Q: What does r²SCAN give for alpha-domeykite (Cu₃As)?
A: The mean atomic volume is 13.7 Å³ per atom.
Experimentally, it has a volume of 13.91 Å³/atom (diffraction).

Q: What does r2SCAN+rVV10 give for WTeSe in P63mc?
A: The mean atomic volume is 23.1 Å³ per atom.

Task: estimate the r²SCAN result for monoclinic InVO₂ in C2/m.
Answer: mean atomic volume 13.0 Å³ per atom

Task: estimate the r²SCAN result for cubic UHf₃C₄ in Pm3̄m.
Answer: mean atomic volume 13.2 Å³ per atom

Q: What does r2SCAN+rVV10 give for HgTe in Pmma?
A: The mean atomic volume is 35.1 Å³ per atom.
When HgTe (F-43m) is measured, the volume is 34.01 Å³/atom (diffraction).

Task: estimate the r²SCAN result for rhombohedral Cu₆GaGe in R3̄m.
Answer: mean atomic volume 12.3 Å³ per atom

Task: estimate the r²SCAN result for monoclinic Al₂O₃ in P2₁/c.
Answer: mean atomic volume 9.2 Å³ per atom
Measurements on Al2O3 (R-3c) find a volume of 8.48 Å³/atom (diffraction).

Task: estimate the HSE result for triclinic La₄Hf₃O₁₂ in P1̄.
Answer: mean atomic volume 14.8 Å³ per atom

Q: What does r²SCAN give for orthorhombic Ac₃Sb₂N in Pnma?
A: The mean atomic volume is 34.2 Å³ per atom.

Q: What does r²SCAN give for monoclinic Mg₅PtV₁₂O₃₆ in C2/m (spin polarisation off)?
A: The mean atomic volume is 11.1 Å³ per atom.

Q: What does r²SCAN give for trigonal Ti₂Fe₂CoGa in P3̄m1?
A: The mean atomic volume is 12.2 Å³ per atom.

Q: What does r²SCAN give for tetragonal Ti₇Al₁₃ in P4/mmm?
A: The mean atomic volume is 15.9 Å³ per atom.

Q: What does r²SCAN give for triclinic Li₈Sr₈Mg₂Ga₈Al₁₃SiN₃₁ in P1?
A: The mean atomic volume is 11.9 Å³ per atom.

Q: What does r²SCAN give for triclinic Ag₆HgAl₆O₁₃ in P1̄?
A: The mean atomic volume is 11.4 Å³ per atom.

Q: What does r²SCAN give for Li2Cu2SiTe3Se in Pnma?
A: The mean atomic volume is 23.5 Å³ per atom.

Q: What does r²SCAN give for tetragonal FeRuIrGe in P4/nmm?
A: The mean atomic volume is 13.5 Å³ per atom.